Computed values

Mn4CoAl5(110) surface (space group P4/mmm), thickness t = 3.9 Å
functional: DFT (PBEsol)
electronic density of states near the Fermi level (within about 0.2 eV): 0.788 states/eV per atom
DOS spin polarization near E_F: -12.53 %
largest single-site spin moment (m_max): 2.750 μB

PdCu (space group R-3m)
functional: MEAM (force field)
average volume per atom: 13.0 Å³ per atom
observed: PdCu (Pm-3m): volume = 13.34 Å³/atom (diffraction)

Ruddlesden–Popper Sr4Cr3O10, S substitutional on O (site 4 of 4), 10% S substitution
functional: HSE06 hybrid DFT
remark: not the ground state
net spin magnetic moment per cell: 6 μB
largest single-site spin moment (m_max): 1.813 μB

Sr2LuBiO6 (space group C2/m), neutral Sr interstitial, 30-atom cell, from the pure elements
functional: SevenNet-0 (machine-learned potential)
formation energy: 0.53 eV

BaCaGe (space group Pnma), Na substitutional on Ca, 1/8 substitution
functional: HSE06 hybrid DFT
remark: doubtful: it includes the strain energy of another functional's geometry
substitution energy E_sub: 1.27 eV

Sr4Te3S (space group Pm-3m)
functional: PBEsol+D3(BJ)
average volume per atom: 32.5 Å³ per atom

SnTiNb2S8 (space group C2)
functional: DFT-LDA
remark: doubtful: it includes the strain energy of another functional's geometry
formation enthalpy: -0.99 eV atom⁻¹

GeSi8C(11-20) surface (space group R3m), thickness t = 3.7 Å
functional: DFT (PBEsol)
average distance from each atom to its closest neighbor: 2.155 Å
height difference between the highest and lowest nuclei in the film: 2.694 Å
smallest interatomic separation: 1.819 Å

Fe2HfF8(110) surface (space group I-42m), thickness t = 10.4 Å
functional: DFT (PBEsol)
remark: doubtful: the cell isn't fully relaxed
electron affinity: 5.20 eV

Ni5Si (space group P-62m)
functional: DFT-LDA
electronic density of states near the Fermi level (within about 0.4 eV): 1.321 states/eV per atom

Sr2Ga2TaNbO10 (space group P-1)
functional: DFT (PBEsol)
direction-averaged hole mass m_h (harmonic mean): 2.531 m_e
50th-percentile optical transition energy: 7.441 eV
ΔE_mix vs. C2/c SrGaTaO5 and C2/c SrGaNbO5: 0.111 meV per atom

Pt5NiCu6 (space group Immm), neutral Pt vacancy (site 3 of 3), 36-atom cell, from the pure elements
functional: DFT (PBEsol)
formation energy: 1.67 eV

ZrFePd4 (space group F-43m)
functional: LAK
remark: doubtful: it includes the strain energy of another functional's geometry
formation enthalpy: -0.09 eV atom⁻¹

ZrCuSn(11-20) surface (space group P-6m2), thickness t = 8.8 Å
functional: HISS
electronic density of states near the Fermi level (within about 0.2 eV): 0.443 states/eV per atom

In3NPSb (space group Cm)
functional: r2SCAN+SOC
electronic density of states near the Fermi level (within about 0.4 eV): 0.120 states/eV per atom

FePtCu2 (space group P4mm), neutral vacant Pt site, 32-atom host supercell
functional: r2SCAN meta-GGA
electronic density of states near the Fermi level (within about 0.4 eV): 0.568 states/eV per atom
DOS spin polarization near E_F: -45.88 %
net spin magnetic moment per cell: 26.81 μB
largest single-site spin moment (m_max): 3.208 μB

Li4BaBi2 (space group R-3m)
functional: vdW-DF3-opt1
computed band gap: 0.47 eV

YSc2Cu (space group Cmcm), neutral Sc antisite on the Y site, 32-atom cell, chemical potentials of the pure elements
functional: r2SCAN meta-GGA
formation energy: 0.20 eV

Cs2IrFCl5 (space group I4mm)
functional: r2SCAN meta-GGA
electronic density of states near the Fermi level (within about 0.2 eV): 0.605 states/eV per atom
DOS spin polarization near E_F: -99.37 %
largest single-site spin moment (m_max): 0.516 μB

LaY2Ni4Zn2 (space group C2/m)
functional: r2SCAN meta-GGA
cell parameter a: 9.738 Å
lattice constant b: 4.143 Å
unit-cell parameter c: 8.149 Å
mass density: 6.955 g/cc
average distance from each atom to its closest neighbor: 2.562 Å
conventional unit cell angle β: 97.77 °

MgRhZn (space group Pm)
functional: DFT-LDA
electronic density of states near the Fermi level (within about 0.4 eV): 0.270 states/eV per atom

HfZrV4 (space group F-43m), neutral Zr antisite on the vanadium site, 24-atom host supercell
functional: HSEsol
electronic density of states near the Fermi level (within about 0.4 eV): 1.375 states/eV per atom

CaFeGaO4 (space group Cmcm)
functional: HSE06 hybrid DFT
computed largest spacing between adjacent energy levels near the Fermi level: 4.155 eV
computed E_LUMO − E_HOMO: 4.155 eV
largest single-site spin moment (m_max): 3.963 μB

ScAgAs2 (space group P4/nmm), (100) surface, 9.6 Å film
functional: r2SCAN meta-GGA
electron work function: 4.60 eV

Rh3In (space group Pmmn)
functional: r2SCAN+D3(BJ)
computed band gap: 0.00 eV

V2Se3(100) surface (space group P-1), thickness t = 12.3 Å
functional: r2SCAN meta-GGA
remark: not the ground state
net magnetic moment μ: 0.80 μB/atom

NbMoN2 (space group Pmma), neutral Mo vacancy, 32-atom cell, from the pure elements
functional: DFT (PBEsol)
formation energy: 1.71 eV

HfTiSe4 (space group Imma)
functional: HSE06 hybrid DFT
computed band gap: 0.19 eV

NbRh (space group P4/mmm), W substitutional on Nb, 25% W substitution
functional: WC
electronic density of states near the Fermi level (within about 0.4 eV): 0.799 states/eV per atom

TaRhCuNi3 (space group R3m)
functional: MACE-MPA-0 (machine-learned potential)
transverse wave speed c_T in a polycrystalline solid: 2.919 km s⁻¹
θ_D^el: 419.0 K

Ta2Nb2Ru (space group I4/mmm)
functional: r2SCAN meta-GGA
cell parameter a: 3.215 Å
unit-cell parameter c: 16.43 Å

HfTaV2Ge2 (space group P4mm)
functional: DFT-LDA
electronic density of states near the Fermi level (within about 0.4 eV): 0.505 states/eV per atom